VTiO<sub>4</sub> (space group I-4m2), +1% (110) biaxial strain | SevenNet-l3i5 (machine-learned potential) | energy relative to the unstrained cell 1.207 meV/atom | mean in-plane stress, positive in tension 1.631 GPa
Mo<sub>2</sub>WSi<sub>6</sub> (space group C222), uniaxial [100] strain of -1% | PET-MAD-S 1.6 (machine-learned potential) | volume 13.2 Å³/atom
ZrPbN<sub>2</sub> (space group P3m1) | PET-MAD-S 1.6+D3(BJ) (machine-learned potential) (remark: doubtful: the cell is unstable against strain in DFT) | elastic constant C11 155.1 GPa | elastic constant C12 77.58 GPa | elastic constant C13 13.19 GPa | elastic constant C33 35.34 GPa | elastic constant C44 -8.32 GPa
ordered Hf<sub>0.5</sub>Zr<sub>0.5</sub>O<sub>2</sub> (space group Cmmm), 4 GPa | PBEsol | lattice constant a 6.779 Å | lattice constant b 6.792 Å | lattice constant c 3.209 Å | density 7.500 g/cm³ | mean distance to the nearest neighbour 2.068 Å | shortest distance from O to its first shell of neighbours 2.058 Å
Al<sub>3</sub>Co (space group P4<sub>2</sub>/mnm) | SevenNet-l3i5 (machine-learned potential) | bulk modulus 115 GPa
Zn<sub>3</sub>Ni<sub>10</sub>Si<sub>3</sub> (space group Amm2), -0.75% (010) biaxial strain | PBEsol | volume 10.9 Å³/atom
PtSSe, nanosheet | HSE06 | calculated smallest direct gap 2.402 eV
W<sub>2</sub>Nb (space group Fmmm) | LAK | density of states within about 0.2 eV of the Fermi level 0.426 states/eV per atom | mean Fermi velocity 7.869 10⁵ m/s
Cr<sub>4</sub>MgCoO<sub>8</sub> (space group F-43m) | mBJ (remark: not the ground state) | net moment 1.07 μB/atom
Pd<sub>5</sub>Ca (space group P6/mmm) | PBEsol | volume 17.5 Å³/atom; vs experiment: volume = 16.15 Å³/atom (diffraction)
ordered InSe<sub>0.625</sub>S<sub>0.375</sub> (space group P3m1) | RPBE+D3 (remark: doubtful: it includes the strain energy of another functional's geometry) | energy of formation -0.58 eV/atom
LiCr3O8 (space group Pnnm), +2% uniaxial strain along [001], other dimensions held | PBEsol (remark: not the ground state) | calculated band gap 0.44 eV